Simulation summary

ZnAl4Ti3N8 (P-3m1) by a learned potential, on a structure that the potential relaxed and DFT didn't -> equilibrium volume V0 from ML force field relaxation only (no DFT relaxation) 10.44 A^3/atom, formation energy from a machine-learning potential on its own relaxed structure without DFT relaxation -1.394 eV atom⁻¹, ΔE_MLIP vs. competing phases (MLIP-relaxed, not DFT-relaxed) 99 meV per atom
Tl2S (P-3m1) by a learned potential, on a structure that the potential relaxed and DFT didn't -> equilibrium volume V0 from ML force field relaxation only (no DFT relaxation) 29.04 A^3/atom, formation energy from a machine-learning potential on its own relaxed structure without DFT relaxation -0.297 eV atom⁻¹, ΔE_MLIP vs. competing phases (MLIP-relaxed, not DFT-relaxed) 22 meV per atom; vs experimental value: volume = 28.71 Å³/atom (diffraction); Tl2S (R-3): formation enthalpy = -0.328 eV/atom (298 K)
AsP (P63mc) by a learned potential, on a structure that the potential relaxed and DFT didn't -> equilibrium volume V0 from ML force field relaxation only (no DFT relaxation) 26.24 A^3/atom, formation energy from a machine-learning potential on its own relaxed structure without DFT relaxation 0.112 eV atom⁻¹, ΔE_MLIP vs. competing phases (MLIP-relaxed, not DFT-relaxed) 112 meV per atom
Zr3Al3N (Fd-3m) by a learned potential, on a structure that the potential relaxed and DFT didn't -> equilibrium volume V0 from ML force field relaxation only (no DFT relaxation) 16.28 A^3/atom, formation energy from a machine-learning potential on its own relaxed structure without DFT relaxation -0.905 eV atom⁻¹, ΔE_MLIP vs. competing phases (MLIP-relaxed, not DFT-relaxed) 36 meV per atom
Hf5CuGe3 (P63/mcm) by a learned potential, on a structure that the potential relaxed and DFT didn't -> equilibrium volume V0 from ML force field relaxation only (no DFT relaxation) 17.92 A^3/atom, formation energy from a machine-learning potential on its own relaxed structure without DFT relaxation -0.631 eV atom⁻¹, ΔE_MLIP vs. competing phases (MLIP-relaxed, not DFT-relaxed) 59 meV per atom
CaB5C (P4mm) by a learned potential, on a structure that the potential relaxed and DFT didn't -> equilibrium volume V0 from ML force field relaxation only (no DFT relaxation) 9.44 A^3/atom, formation energy from a machine-learning potential on its own relaxed structure without DFT relaxation -0.228 eV atom⁻¹, ΔE_MLIP vs. competing phases (MLIP-relaxed, not DFT-relaxed) 172 meV per atom
LaNb6S8 (P-6) by a learned potential, on a structure that the potential relaxed and DFT didn't -> equilibrium volume V0 from ML force field relaxation only (no DFT relaxation) 17.41 A^3/atom, formation energy from a machine-learning potential on its own relaxed structure without DFT relaxation -1.355 eV atom⁻¹, ΔE_MLIP vs. competing phases (MLIP-relaxed, not DFT-relaxed) 72 meV per atom
Li4BeB3C4 (Pmm2) by a learned potential, on a structure that the potential relaxed and DFT didn't -> equilibrium volume V0 from ML force field relaxation only (no DFT relaxation) 7.89 A^3/atom, formation energy from a machine-learning potential on its own relaxed structure without DFT relaxation -0.255 eV atom⁻¹, ΔE_MLIP vs. competing phases (MLIP-relaxed, not DFT-relaxed) 152 meV per atom
Lu3Se2S2 (R-3m) by a learned potential, on a structure that the potential relaxed and DFT didn't -> equilibrium volume V0 from ML force field relaxation only (no DFT relaxation) 23.28 A^3/atom, formation energy from a machine-learning potential on its own relaxed structure without DFT relaxation -2.071 eV atom⁻¹, ΔE_MLIP vs. competing phases (MLIP-relaxed, not DFT-relaxed) 134 meV per atom
Ba3GaN3HF (P-1) by a learned potential, on a structure that the potential relaxed and DFT didn't -> equilibrium volume V0 from ML force field relaxation only (no DFT relaxation) 17.99 A^3/atom, formation energy from a machine-learning potential on its own relaxed structure without DFT relaxation -1.234 eV atom⁻¹, ΔE_MLIP vs. competing phases (MLIP-relaxed, not DFT-relaxed) 43 meV per atom
Ir2AlSi (P21/m) by a learned potential, on a structure that the potential relaxed and DFT didn't -> equilibrium volume V0 from ML force field relaxation only (no DFT relaxation) 14.01 A^3/atom, formation energy from a machine-learning potential on its own relaxed structure without DFT relaxation -0.702 eV atom⁻¹, ΔE_MLIP vs. competing phases (MLIP-relaxed, not DFT-relaxed) 133 meV per atom
Ca2Si15As2 (P3m1) by a learned potential, on a structure that the potential relaxed and DFT didn't -> equilibrium volume V0 from ML force field relaxation only (no DFT relaxation) 20.94 A^3/atom, formation energy from a machine-learning potential on its own relaxed structure without DFT relaxation -0.160 eV atom⁻¹, ΔE_MLIP vs. competing phases (MLIP-relaxed, not DFT-relaxed) 110 meV per atom
Ba3GaN3 (Pnma) by a learned potential, on a structure that the potential relaxed and DFT didn't -> equilibrium volume V0 from ML force field relaxation only (no DFT relaxation) 21.28 A^3/atom, formation energy from a machine-learning potential on its own relaxed structure without DFT relaxation -0.601 eV atom⁻¹, ΔE_MLIP vs. competing phases (MLIP-relaxed, not DFT-relaxed) 46 meV per atom
Sc2NS (Fd-3m) by a learned potential, on a structure that the potential relaxed and DFT didn't -> equilibrium volume V0 from ML force field relaxation only (no DFT relaxation) 14.12 A^3/atom, formation energy from a machine-learning potential on its own relaxed structure without DFT relaxation -2.054 eV atom⁻¹, ΔE_MLIP vs. competing phases (MLIP-relaxed, not DFT-relaxed) 53 meV per atom
Sc6Zr2C6NH (Fm-3m) by a learned potential, on a structure that the potential relaxed and DFT didn't -> equilibrium volume V0 from ML force field relaxation only (no DFT relaxation) 12.49 A^3/atom, formation energy from a machine-learning potential on its own relaxed structure without DFT relaxation -0.909 eV atom⁻¹, ΔE_MLIP vs. competing phases (MLIP-relaxed, not DFT-relaxed) 28 meV per atom
Ag2W2O7 (Ima2) by a learned potential, on a structure that the potential relaxed and DFT didn't -> equilibrium volume V0 from ML force field relaxation only (no DFT relaxation) 12.42 A^3/atom, formation energy from a machine-learning potential on its own relaxed structure without DFT relaxation -1.496 eV atom⁻¹, ΔE_MLIP vs. competing phases (MLIP-relaxed, not DFT-relaxed) 181 meV per atom; vs experimental value: Ag2W2O7 (P-1): volume = 13.88 Å³/atom (diffraction)
Rb4Bi4O11F (Pmmm) by a learned potential, on a structure that the potential relaxed and DFT didn't -> equilibrium volume V0 from ML force field relaxation only (no DFT relaxation) 15.05 A^3/atom, formation energy from a machine-learning potential on its own relaxed structure without DFT relaxation -1.265 eV atom⁻¹, ΔE_MLIP vs. competing phases (MLIP-relaxed, not DFT-relaxed) 108 meV per atom
PdZnAs (F-43m) by a learned potential, on a structure that the potential relaxed and DFT didn't -> equilibrium volume V0 from ML force field relaxation only (no DFT relaxation) 17.15 A^3/atom, formation energy from a machine-learning potential on its own relaxed structure without DFT relaxation -0.325 eV atom⁻¹, ΔE_MLIP vs. competing phases (MLIP-relaxed, not DFT-relaxed) 151 meV per atom
AgHg2GaSBr3 (P-1) by a learned potential, on a structure that the potential relaxed and DFT didn't -> equilibrium volume V0 from ML force field relaxation only (no DFT relaxation) 26.37 A^3/atom, formation energy from a machine-learning potential on its own relaxed structure without DFT relaxation -0.541 eV atom⁻¹, ΔE_MLIP vs. competing phases (MLIP-relaxed, not DFT-relaxed) 63 meV per atom
LaGeF (P4/nmm) by a learned potential, on a structure that the potential relaxed and DFT didn't -> equilibrium volume V0 from ML force field relaxation only (no DFT relaxation) 21.62 A^3/atom, formation energy from a machine-learning potential on its own relaxed structure without DFT relaxation -2.146 eV atom⁻¹, ΔE_MLIP vs. competing phases (MLIP-relaxed, not DFT-relaxed) 324 meV per atom
TaNCl (R-3m) by a learned potential, on a structure that the potential relaxed and DFT didn't -> equilibrium volume V0 from ML force field relaxation only (no DFT relaxation) 15.87 A^3/atom, formation energy from a machine-learning potential on its own relaxed structure without DFT relaxation -1.189 eV atom⁻¹, ΔE_MLIP vs. competing phases (MLIP-relaxed, not DFT-relaxed) 138 meV per atom
TaWC2 (R3m) by a learned potential, on a structure that the potential relaxed and DFT didn't -> equilibrium volume V0 from ML force field relaxation only (no DFT relaxation) 10.73 A^3/atom, formation energy from a machine-learning potential on its own relaxed structure without DFT relaxation -0.310 eV atom⁻¹, ΔE_MLIP vs. competing phases (MLIP-relaxed, not DFT-relaxed) 153 meV per atom
Gd2RuCO2 (Immm) by a learned potential, on a structure that the potential relaxed and DFT didn't -> equilibrium volume V0 from ML force field relaxation only (no DFT relaxation) 15.59 A^3/atom, formation energy from a machine-learning potential on its own relaxed structure without DFT relaxation -1.890 eV atom⁻¹, ΔE_MLIP vs. competing phases (MLIP-relaxed, not DFT-relaxed) 342 meV per atom
Ni3PtO7 (P-1) by a learned potential, on a structure that the potential relaxed and DFT didn't -> equilibrium volume V0 from ML force field relaxation only (no DFT relaxation) 9.44 A^3/atom, formation energy from a machine-learning potential on its own relaxed structure without DFT relaxation -0.787 eV atom⁻¹, ΔE_MLIP vs. competing phases (MLIP-relaxed, not DFT-relaxed) 81 meV per atom
LiMg6Au4Sn4 (P-42m) by a learned potential, on a structure that the potential relaxed and DFT didn't -> equilibrium volume V0 from ML force field relaxation only (no DFT relaxation) 19.77 A^3/atom, formation energy from a machine-learning potential on its own relaxed structure without DFT relaxation -0.280 eV atom⁻¹, ΔE_MLIP vs. competing phases (MLIP-relaxed, not DFT-relaxed) 152 meV per atom
PbBi2 (P-3m1) by a learned potential, on a structure that the potential relaxed and DFT didn't -> equilibrium volume V0 from ML force field relaxation only (no DFT relaxation) 33.24 A^3/atom, formation energy from a machine-learning potential on its own relaxed structure without DFT relaxation 0.076 eV atom⁻¹, ΔE_MLIP vs. competing phases (MLIP-relaxed, not DFT-relaxed) 76 meV per atom
NaSi2 (P4132) by a learned potential, on a structure that the potential relaxed and DFT didn't -> equilibrium volume V0 from ML force field relaxation only (no DFT relaxation) 21.11 A^3/atom, formation energy from a machine-learning potential on its own relaxed structure without DFT relaxation 0.167 eV atom⁻¹, ΔE_MLIP vs. competing phases (MLIP-relaxed, not DFT-relaxed) 179 meV per atom
Sc8O5N (P4/mmm) by a learned potential, on a structure that the potential relaxed and DFT didn't -> equilibrium volume V0 from ML force field relaxation only (no DFT relaxation) 12.68 A^3/atom, formation energy from a machine-learning potential on its own relaxed structure without DFT relaxation -2.568 eV atom⁻¹, ΔE_MLIP vs. competing phases (MLIP-relaxed, not DFT-relaxed) 110 meV per atom
InN (indium nitride) (P42/mnm) by a learned potential, on a structure that the potential relaxed and DFT didn't -> equilibrium volume V0 from ML force field relaxation only (no DFT relaxation) 16.01 A^3/atom, formation energy from a machine-learning potential on its own relaxed structure without DFT relaxation 0.018 eV atom⁻¹, ΔE_MLIP vs. competing phases (MLIP-relaxed, not DFT-relaxed) 54 meV per atom; vs experimental value: InN (P63mc): volume = 15.39 Å³/atom (diffraction), formation enthalpy = -4.2 kcal/mol, or -0.0911 eV/atom (298 K)
Ba6Be4Zr2SiO16 (Fd-3) by a learned potential, on a structure that the potential relaxed and DFT didn't -> equilibrium volume V0 from ML force field relaxation only (no DFT relaxation) 15.57 A^3/atom, formation energy from a machine-learning potential on its own relaxed structure without DFT relaxation -3.246 eV atom⁻¹, ΔE_MLIP vs. competing phases (MLIP-relaxed, not DFT-relaxed) 124 meV per atom
CrRuB8 (P2/m) by a learned potential, on a structure that the potential relaxed and DFT didn't -> equilibrium volume V0 from ML force field relaxation only (no DFT relaxation) 7.70 A^3/atom, formation energy from a machine-learning potential on its own relaxed structure without DFT relaxation -0.123 eV atom⁻¹, ΔE_MLIP vs. competing phases (MLIP-relaxed, not DFT-relaxed) 87 meV per atom
Ba2Be2ZrO6 (R-3m) by a learned potential, on a structure that the potential relaxed and DFT didn't -> equilibrium volume V0 from ML force field relaxation only (no DFT relaxation) 13.24 A^3/atom, formation energy from a machine-learning potential on its own relaxed structure without DFT relaxation -3.322 eV atom⁻¹, ΔE_MLIP vs. competing phases (MLIP-relaxed, not DFT-relaxed) 38 meV per atom